Within r2SCAN, Na$_2$C$_2$O$_4$ (space group I4$_1$/amd) is found to have a formation energy from the elements of -1.59 eV atom⁻¹. In the lab, Na2C2O4 (P21/c) shows a formation enthalpy of -1323 kJ/mol, or -1.714 eV/atom (powder, 298.15 K, solution calorimetry).
Within r2SCAN, the sodium tantalum nitride Na$_2$TaN$_2$ (space group P$\bar{3}$m1) is found to have a formation energy from the elements of -0.83 eV atom⁻¹.
Within r2SCAN, langasite-type Ba$_3$Ga$_2$Ge$_4$O$_{14}$ is found to have a formation energy from the elements of -2.32 eV atom⁻¹.
NbO2(ClO2) (space group P21) was studied in r2SCAN+rVV10, where its formation energy from the elements equals -1.54 eV atom⁻¹.
Within r2SCAN+D4, SbSeCl (space group P2$_1$/m) is found to have a formation energy from the elements of -0.58 eV atom⁻¹.
the nickel gallium silicide NiGaSi (space group F$\bar{4}$3m) was studied in PBE, where its formation energy from the elements equals -0.34 eV atom⁻¹.
the hafnium mercury nitride Hf$_3$HgN (space group Cmcm) was studied in r2SCAN+rVV10, where its formation energy from the elements equals -0.98 eV atom⁻¹.
ZrNb4 (space group I4/mmm) was studied in r2SCAN, where its formation energy from the elements equals 0.06 eV atom⁻¹.
CuGaSeS (space group I212121) was studied in r2SCAN, where its formation energy from the elements equals -0.64 eV atom⁻¹.
Within r2SCAN, Na$_4$Mo$_3$O$_{10}$Cl$_2$ (space group Fmm2) is found to have a formation energy from the elements of -2.08 eV atom⁻¹.
RbPt3Bi2 (space group I4/mmm) was studied in r2SCAN+rVV10, where its formation energy from the elements equals 0.01 eV atom⁻¹.
the ruthenium phosphide RuP$_8$ (space group C2/m) was studied in r2SCAN, where its formation energy from the elements equals -0.22 eV atom⁻¹.
BaGaSi (space group P63/mmc) was studied in r2SCAN+rVV10, where its formation energy from the elements equals -0.58 eV atom⁻¹.
Within r2SCAN, Y$_4$Ge$_2$C (space group I4/mmm) is found to have a formation energy from the elements of -0.80 eV atom⁻¹.
Within r2SCAN+rVV10, cubic Rb3AlCl6 (space group Fm-3m) is found to have a formation energy from the elements of -2.12 eV atom⁻¹.
Ag$_2$GaS$_2$Cl (space group Cmc2$_1$) was studied in r2SCAN+rVV10, where its formation energy from the elements equals -0.61 eV atom⁻¹.
Within r2SCAN, GeSbTe$_2$ (space group R$\bar{3}$m) is found to have a formation energy from the elements of 0.07 eV atom⁻¹.
Gd$_2$SnO$_2$Br$_4$ (space group P$\bar{3}$m1) was studied in r2SCAN, where its formation energy from the elements equals -2.33 eV atom⁻¹.
Within r2SCAN, the lithium tungsten oxide Li$_2$WO$_4$ (space group P2$_1$2$_1$2$_1$) is found to have a formation energy from the elements of -2.37 eV atom⁻¹. Experiment gives Li2WO4 (R-3) a formation enthalpy of -1603 kJ/mol.
Within r2SCAN, YFe2SiC (space group Cmcm) is found to have a formation energy from the elements of -0.45 eV atom⁻¹.
GaSeBr (space group Pnma) was studied in HSE06+D3, where its formation energy from the elements equals -0.82 eV atom⁻¹.
Within r2SCAN+rVV10, Cs2LiTl2Cl5 (space group I-4m2) is found to have a formation energy from the elements of -1.82 eV atom⁻¹.
Within r2SCAN, the barium rhodium iridium boride Ba$_2$Rh$_3$Ir$_2$B$_4$ (space group Fmmm) is found to have a formation energy from the elements of -0.56 eV atom⁻¹.
Within PBEsol, hexagonal BaSmO(BO3) (space group P-6m2) is found to have a formation energy from the elements of -3.06 eV atom⁻¹.